{"compound": "MgCd3S2Te2", "space_group": "Pmm2", "system": "(100) biaxial strain, ε = -1.6%", "method": "r2SCAN", "hole conductivity effective mass (directional harmonic mean) [m₀]": 0.340, "total energy per atom referenced to zero strain [meV per atom]": 3.729, "average in-plane stress (tensile positive) [GPa]": -1.160}
{"compound": "Rb3TaTe4", "space_group": "I-43m", "system": "+3.6% biaxial strain in the (001) plane, other dimensions held", "method": "PBEsol", "hole conductivity effective mass (directional harmonic mean) [m₀]": 0.841, "total energy per atom referenced to zero strain [meV per atom]": 9.131, "average in-plane stress (tensile positive) [GPa]": 0.919}
{"compound": "AlInLi2SSe3", "space_group": "P1", "method": "optB86b-vdW+U", "hole conductivity effective mass (directional harmonic mean) [m₀]": 0.632}
{"compound": "C2As2F12N2Te4", "space_group": "P2_1/c", "system": "external pressure of 2 GPa", "method": "rev-vdW-DF2", "remark": "doubtful", "hole conductivity effective mass (directional harmonic mean) [m₀]": 2.691}
{"compound": "C10H14O4Pt", "space_group": "P-1", "system": "external pressure of 2 GPa", "method": "r2SCAN+D3(BJ)", "remark": "doubtful: two programs disagree under rVV10", "hole conductivity effective mass (directional harmonic mean) [m₀]": 1.663}
{"compound": "HgMg2S2Te", "space_group": "Imm2", "method": "vdW-DF", "hole conductivity effective mass (directional harmonic mean) [m₀]": 0.635}
{"compound": "monoclinic aluminum niobate", "space_group": "C2/m", "system": "+0.8% [010] uniaxial strain", "method": "r2SCAN", "remark": "doubtful", "hole conductivity effective mass (directional harmonic mean) [m₀]": 2.983}
{"compound": "beta-acetonitrile (C2H3N)", "system": "external pressure of 4 GPa", "method": "GLLB-SC", "hole conductivity effective mass (directional harmonic mean) [m₀]": 1.482}
{"compound": "Ca4SnSiO8", "space_group": "Cmmm", "method": "r2SCAN", "remark": "doubtful", "hole conductivity effective mass (directional harmonic mean) [m₀]": 1.434}
{"compound": "C6H8O4", "space_group": "P1", "system": "(010) biaxial strain, ε_∥ = +3.6%, ε_⊥ = 0", "method": "rVV10", "remark": "doubtful", "hole conductivity effective mass (directional harmonic mean) [m₀]": 5.080}
{"compound": "CS14", "space_group": "R-3m", "system": "at 0.5 GPa", "method": "r2SCAN+D3(BJ)", "hole conductivity effective mass (directional harmonic mean) [m₀]": 2.478}
{"compound": "FeSr2AsO6", "space_group": "I4/m", "system": "spin-polarized, FM", "method": "PBEsol+SOC", "remark": "doubtful: the gap is so narrow that the bands may be inverted", "hole conductivity effective mass (directional harmonic mean) [m₀]": 0.930}
{"compound": "COTe", "space_group": "R3m", "system": "+1% [11-20] uniaxial strain", "method": "vdW-DF-cx", "remark": "doubtful", "hole conductivity effective mass (directional harmonic mean) [m₀]": 1.575}
{"compound": "β-lutetium pyrosilicate", "method": "PBEsol", "hole conductivity effective mass (directional harmonic mean) [m₀]": 2.731}
{"compound": "Ti2ZnMg3Si2O12", "space_group": "P1", "method": "r2SCAN", "remark": "doubtful", "hole conductivity effective mass (directional harmonic mean) [m₀]": 4.384}
{"compound": "Sr2ZnAsPO8", "space_group": "R3m", "method": "mBJ", "remark": "doubtful", "hole conductivity effective mass (directional harmonic mean) [m₀]": 8.030}
{"compound": "C16H10HgN4O2", "space_group": "P-1", "system": "external pressure of 4 GPa", "method": "HSE06+D3(BJ)", "remark": "doubtful", "hole conductivity effective mass (directional harmonic mean) [m₀]": 1.268}
{"compound": "2H-molybdenum ditelluride", "space_group": "P6_3/mmc", "system": "(11-20) biaxial strain, ε = +1.5%", "method": "HSE06", "remark": "doubtful", "hole conductivity effective mass (directional harmonic mean) [m₀]": 1.210}
{"compound": "palmierite-type strontium orthovanadate", "system": "-0.75% [1-100] uniaxial strain", "method": "PBEsol", "remark": "doubtful", "hole conductivity effective mass (directional harmonic mean) [m₀]": 2.018}
{"compound": "C2H4P4", "space_group": "Cc", "system": "external pressure of 1.5 GPa", "method": "MGGAC", "hole conductivity effective mass (directional harmonic mean) [m₀]": 1.283}
{"compound": "chloroform", "space_group": "P6_3", "system": "external pressure of 3 GPa", "method": "SCAN", "hole conductivity effective mass (directional harmonic mean) [m₀]": 3.042}
{"compound": "dibromogermane", "space_group": "C2/m", "method": "MS2", "remark": "doubtful", "hole conductivity effective mass (directional harmonic mean) [m₀]": 1.710}
{"compound": "C4H5N3O2", "space_group": "P1", "system": "+1% uniaxial strain along [010]", "method": "rVV10", "hole conductivity effective mass (directional harmonic mean) [m₀]": 1.584, "total energy per atom referenced to zero strain [meV per atom]": 0.106, "uniaxial stress (tension positive) [GPa]": 0.354}
{"compound": "sodium chromium telluride NaCrTe2", "space_group": "P-3m1", "method": "r2SCAN", "hole conductivity effective mass (directional harmonic mean) [m₀]": 0.405, "polycrystalline shear modulus in the Voigt-Reuss-Hill approximation [GPa]": 24.71, "Hill-averaged Young's modulus [GPa]": 61.20, "stiffness matrix element C11 [GPa]": 83.24, "stiffness matrix element C12 [GPa]": 23.75, "stiffness matrix element C13 [GPa]": 20.85}
{"compound": "magnesium manganese chloride MgMn2Cl6", "space_group": "C2/m", "method": "LDA", "remark": "not the ground state; doubtful", "hole conductivity effective mass (directional harmonic mean) [m₀]": 2.756}
{"compound": "CuCs2BrCl6", "space_group": "I4/mmm", "system": "+1.5% [001]/[100] shear strain", "method": "r2SCAN", "remark": "doubtful", "hole conductivity effective mass (directional harmonic mean) [m₀]": 0.688}
{"compound": "rubidium silver gold bromide Rb8AgAuBr6", "space_group": "Immm", "method": "PBEsol", "remark": "doubtful", "hole conductivity effective mass (directional harmonic mean) [m₀]": 2.027}
{"compound": "Ca3GeO5", "space_group": "P-43m", "system": "on the lattice of Sr3GeO5", "method": "PBEsol", "remark": "doubtful", "hole conductivity effective mass (directional harmonic mean) [m₀]": 2.446}
{"compound": "C14H6Mn2O6", "space_group": "P-1", "system": "at 6 GPa", "method": "r2SCAN+rVV10", "remark": "doubtful", "hole conductivity effective mass (directional harmonic mean) [m₀]": 8.286}
{"compound": "Zn3Pb3Se4Te2", "space_group": "P3m1", "method": "r2SCAN", "hole conductivity effective mass (directional harmonic mean) [m₀]": 0.333}
{"compound": "Ge2H12B2N2", "space_group": "P2_1/c", "system": "external pressure of 3 GPa", "method": "LAK", "hole conductivity effective mass (directional harmonic mean) [m₀]": 1.355}
{"compound": "tungsten disulfide", "space_group": "P-6m2", "system": "external pressure of 4.5 GPa", "method": "GFN1-xTB (tight binding)", "hole conductivity effective mass (directional harmonic mean) [m₀]": 0.869, "observed": "WS2 (single layer, P63/mmc): hole mass 0.39 m_e (monolayer, film, 300 K, parabolic fit of ARPES bands)"}